We ran the learned potential PET-OMATPES, at its own relaxed structure and not DFT's on Ag4CoS3 (Pc, no. 7) and found that its volume V after geometry optimisation with a machine-learned force field is 18.13 Å3/atom, its E_f (MLIP energies, MLIP-relaxed geometries) is -0.205 eV per atom and its formation energy with respect to competing phases, with relaxations and energies from the same ML interatomic potential is 37 meV/atom.

We ran the learned potential PET-MAD, at its own relaxed structure and not DFT's on SrY2Se4 (C2/m, no. 12) and found that its volume V after geometry optimisation with a machine-learned force field is 30.82 Å3/atom, its E_f (MLIP energies, MLIP-relaxed geometries) is -2.271 eV per atom and its formation energy with respect to competing phases, with relaxations and energies from the same ML interatomic potential is 19 meV/atom.

When Cu2TaO4 (P2_1, no. 4) is calculated with the learned potential PET-MAD, at its own relaxed structure and not DFT's, the volume V after geometry optimisation with a machine-learned force field is 11.83 Å3/atom, the E_f (MLIP energies, MLIP-relaxed geometries) is -1.764 eV per atom and the formation energy with respect to competing phases, with relaxations and energies from the same ML interatomic potential is 94 meV/atom.

When CoAgSnGe2 (P1, no. 1) is calculated with the learned potential PET-OMATPES, at its own relaxed structure and not DFT's, the volume V after geometry optimisation with a machine-learned force field is 19.70 Å3/atom, the E_f (MLIP energies, MLIP-relaxed geometries) is 0.048 eV per atom and the formation energy with respect to competing phases, with relaxations and energies from the same ML interatomic potential is 90 meV/atom.

When AgAl3O5 (C2/m) is calculated with the learned potential PET-MAD, at its own relaxed structure and not DFT's, the volume V after geometry optimisation with a machine-learned force field is 9.90 Å3/atom, the E_f (MLIP energies, MLIP-relaxed geometries) is -2.744 eV per atom and the formation energy with respect to competing phases, with relaxations and energies from the same ML interatomic potential is 61 meV/atom.

We ran the learned potential PET-MAD, at its own relaxed structure and not DFT's on SbO2 (Cm, no. 8) and found that its volume V after geometry optimisation with a machine-learned force field is 14.85 Å3/atom, its E_f (MLIP energies, MLIP-relaxed geometries) is -1.320 eV per atom and its formation energy with respect to competing phases, with relaxations and energies from the same ML interatomic potential is 154 meV/atom. When SbO2 (phase not stated) is measured, the formation enthalpy is -1.55 eV/atom (298 K). When SbO2 (Pna21) is measured, the volume is 12.83 Å³/atom (diffraction).

When P6N6Te (P2_1/c, no. 14) is calculated with the learned potential PET-MAD, at its own relaxed structure and not DFT's, the volume V after geometry optimisation with a machine-learned force field is 14.76 Å3/atom, the E_f (MLIP energies, MLIP-relaxed geometries) is -0.123 eV per atom and the formation energy with respect to competing phases, with relaxations and energies from the same ML interatomic potential is 177 meV/atom.

We ran the learned potential PET-OMATPES, at its own relaxed structure and not DFT's on Ni2TiTe3 (P21/m) and found that its volume V after geometry optimisation with a machine-learned force field is 23.24 Å3/atom, its E_f (MLIP energies, MLIP-relaxed geometries) is -0.547 eV per atom and its formation energy with respect to competing phases, with relaxations and energies from the same ML interatomic potential is -16 meV/atom.

When AlRhZrO5 (Cmc21) is calculated with the learned potential PET-MAD, at its own relaxed structure and not DFT's, the volume V after geometry optimisation with a machine-learned force field is 11.77 Å3/atom, the E_f (MLIP energies, MLIP-relaxed geometries) is -2.559 eV per atom and the formation energy with respect to competing phases, with relaxations and energies from the same ML interatomic potential is 166 meV/atom.

When Sc2Si (P-62m, no. 189) is calculated with the learned potential PET-MAD, at its own relaxed structure and not DFT's, the volume V after geometry optimisation with a machine-learned force field is 20.05 Å3/atom, the E_f (MLIP energies, MLIP-relaxed geometries) is -0.663 eV per atom and the formation energy with respect to competing phases, with relaxations and energies from the same ML interatomic potential is 73 meV/atom.

We ran the learned potential PET-MAD, at its own relaxed structure and not DFT's on Ca3Al4 (Immm, no. 71) and found that its volume V after geometry optimisation with a machine-learned force field is 25.20 Å3/atom, its E_f (MLIP energies, MLIP-relaxed geometries) is -0.258 eV per atom and its formation energy with respect to competing phases, with relaxations and energies from the same ML interatomic potential is 63 meV/atom.

We ran the learned potential PET-OMATPES, at its own relaxed structure and not DFT's on Sc2W5N10 (Pm) and found that its volume V after geometry optimisation with a machine-learned force field is 15.62 Å3/atom, its E_f (MLIP energies, MLIP-relaxed geometries) is -0.449 eV per atom and its formation energy with respect to competing phases, with relaxations and energies from the same ML interatomic potential is 425 meV/atom.

We ran the learned potential PET-MAD, at its own relaxed structure and not DFT's on BaP2 (C2/c) and found that its volume V after geometry optimisation with a machine-learned force field is 28.30 Å3/atom, its E_f (MLIP energies, MLIP-relaxed geometries) is -0.982 eV per atom and its formation energy with respect to competing phases, with relaxations and energies from the same ML interatomic potential is 37 meV/atom.

We ran the learned potential PET-MAD, at its own relaxed structure and not DFT's on TaAu (P4/nmm, no. 129) and found that its volume V after geometry optimisation with a machine-learned force field is 17.55 Å3/atom, its E_f (MLIP energies, MLIP-relaxed geometries) is -0.136 eV per atom and its formation energy with respect to competing phases, with relaxations and energies from the same ML interatomic potential is 9 meV/atom.

We ran the learned potential PET-MAD, at its own relaxed structure and not DFT's on La2BN3 (Cmcm, no. 63) and found that its volume V after geometry optimisation with a machine-learned force field is 13.98 Å3/atom, its E_f (MLIP energies, MLIP-relaxed geometries) is -1.491 eV per atom and its formation energy with respect to competing phases, with relaxations and energies from the same ML interatomic potential is 95 meV/atom.

When ScVWO7 (Cm) is calculated with the learned potential PET-OMATPES, at its own relaxed structure and not DFT's, the volume V after geometry optimisation with a machine-learned force field is 13.14 Å3/atom, the E_f (MLIP energies, MLIP-relaxed geometries) is -2.592 eV per atom and the formation energy with respect to competing phases, with relaxations and energies from the same ML interatomic potential is 157 meV/atom.

When Na2Pb (P6/mmm, no. 191) is calculated with the learned potential PET-MAD, at its own relaxed structure and not DFT's, the volume V after geometry optimisation with a machine-learned force field is 27.45 Å3/atom, the E_f (MLIP energies, MLIP-relaxed geometries) is -0.230 eV per atom and the formation energy with respect to competing phases, with relaxations and energies from the same ML interatomic potential is 32 meV/atom.

When ScIn5S4 (I-4) is calculated with the learned potential PET-MAD, at its own relaxed structure and not DFT's, the volume V after geometry optimisation with a machine-learned force field is 27.51 Å3/atom, the E_f (MLIP energies, MLIP-relaxed geometries) is -0.700 eV per atom and the formation energy with respect to competing phases, with relaxations and energies from the same ML interatomic potential is 201 meV/atom.

When Zn7W3O13 (P1) is calculated with the learned potential PET-MAD, at its own relaxed structure and not DFT's, the volume V after geometry optimisation with a machine-learned force field is 12.25 Å3/atom, the E_f (MLIP energies, MLIP-relaxed geometries) is -1.714 eV per atom and the formation energy with respect to competing phases, with relaxations and energies from the same ML interatomic potential is 130 meV/atom.

We ran the learned potential PET-MAD, at its own relaxed structure and not DFT's on NbAuSn2 (Amm2) and found that its volume V after geometry optimisation with a machine-learned force field is 21.33 Å3/atom, its E_f (MLIP energies, MLIP-relaxed geometries) is -0.094 eV per atom and its formation energy with respect to competing phases, with relaxations and energies from the same ML interatomic potential is 51 meV/atom.

When CoSn2Si2 (P1, no. 1) is calculated with the learned potential PET-OMATPES, at its own relaxed structure and not DFT's, the volume V after geometry optimisation with a machine-learned force field is 22.08 Å3/atom, the E_f (MLIP energies, MLIP-relaxed geometries) is -0.180 eV per atom and the formation energy with respect to competing phases, with relaxations and energies from the same ML interatomic potential is 67 meV/atom.

When W2FePd (C2/c) is calculated with the learned potential PET-OMATPES, at its own relaxed structure and not DFT's, the volume V after geometry optimisation with a machine-learned force field is 14.85 Å3/atom, the E_f (MLIP energies, MLIP-relaxed geometries) is -0.007 eV per atom and the formation energy with respect to competing phases, with relaxations and energies from the same ML interatomic potential is 58 meV/atom.

When ZnAs2 (I4_1/amd, no. 141) is calculated with the learned potential PET-MAD, at its own relaxed structure and not DFT's, the volume V after geometry optimisation with a machine-learned force field is 22.66 Å3/atom, the E_f (MLIP energies, MLIP-relaxed geometries) is -0.188 eV per atom and the formation energy with respect to competing phases, with relaxations and energies from the same ML interatomic potential is 33 meV/atom. Experiment gives ZnAs2 (P21/c) a volume of 23.29 Å³/atom (diffraction) and a formation enthalpy of -0.11 eV/atom (298 K).

We ran the learned potential PET-OMATPES, at its own relaxed structure and not DFT's on Pt2CrTiO6 (R3, no. 146) and found that its volume V after geometry optimisation with a machine-learned force field is 11.06 Å3/atom, its E_f (MLIP energies, MLIP-relaxed geometries) is -1.473 eV per atom and its formation energy with respect to competing phases, with relaxations and energies from the same ML interatomic potential is 386 meV/atom.

We ran the learned potential PET-MAD, at its own relaxed structure and not DFT's on monoclinic Y2O3 (C2/m) and found that its volume V after geometry optimisation with a machine-learned force field is 14.14 Å3/atom, its E_f (MLIP energies, MLIP-relaxed geometries) is -3.798 eV per atom and its formation energy with respect to competing phases, with relaxations and energies from the same ML interatomic potential is 96 meV/atom. Experimentally, Y2O3 (Ia-3) has a volume of 14.91 Å³/atom (diffraction) and a formation enthalpy of -1907 kJ/mol (298 K).

We ran the learned potential PET-MAD, at its own relaxed structure and not DFT's on Rh2TiS5 (R-3c, no. 167) and found that its volume V after geometry optimisation with a machine-learned force field is 17.65 Å3/atom, its E_f (MLIP energies, MLIP-relaxed geometries) is -0.890 eV per atom and its formation energy with respect to competing phases, with relaxations and energies from the same ML interatomic potential is 68 meV/atom.

We ran the learned potential PET-MAD, at its own relaxed structure and not DFT's on La3GaP4 (P-421c) and found that its volume V after geometry optimisation with a machine-learned force field is 24.05 Å3/atom, its E_f (MLIP energies, MLIP-relaxed geometries) is -1.211 eV per atom and its formation energy with respect to competing phases, with relaxations and energies from the same ML interatomic potential is 280 meV/atom.

When Zr3Cu5 (P21) is calculated with the learned potential PET-MAD, at its own relaxed structure and not DFT's, the volume V after geometry optimisation with a machine-learned force field is 15.88 Å3/atom, the E_f (MLIP energies, MLIP-relaxed geometries) is -0.124 eV per atom and the formation energy with respect to competing phases, with relaxations and energies from the same ML interatomic potential is 61 meV/atom.

When MoNiIrSi2 (P2_12_12_1, no. 19) is calculated with the learned potential PET-OMATPES, at its own relaxed structure and not DFT's, the volume V after geometry optimisation with a machine-learned force field is 14.10 Å3/atom, the E_f (MLIP energies, MLIP-relaxed geometries) is -0.243 eV per atom and the formation energy with respect to competing phases, with relaxations and energies from the same ML interatomic potential is 339 meV/atom.

When Pd6Ir2S9 (R-3c, no. 167) is calculated with the learned potential PET-MAD, at its own relaxed structure and not DFT's, the volume V after geometry optimisation with a machine-learned force field is 18.73 Å3/atom, the E_f (MLIP energies, MLIP-relaxed geometries) is -0.394 eV per atom and the formation energy with respect to competing phases, with relaxations and energies from the same ML interatomic potential is 93 meV/atom.

When Co2Si3 (Pcca) is calculated with the learned potential PET-OMATPES, at its own relaxed structure and not DFT's, the volume V after geometry optimisation with a machine-learned force field is 11.77 Å3/atom, the E_f (MLIP energies, MLIP-relaxed geometries) is -0.202 eV per atom and the formation energy with respect to competing phases, with relaxations and energies from the same ML interatomic potential is 241 meV/atom.

We ran the learned potential PET-MAD, at its own relaxed structure and not DFT's on LaYSi2 (Cmcm, no. 63) and found that its volume V after geometry optimisation with a machine-learned force field is 23.75 Å3/atom, its E_f (MLIP energies, MLIP-relaxed geometries) is -0.821 eV per atom and its formation energy with respect to competing phases, with relaxations and energies from the same ML interatomic potential is 43 meV/atom.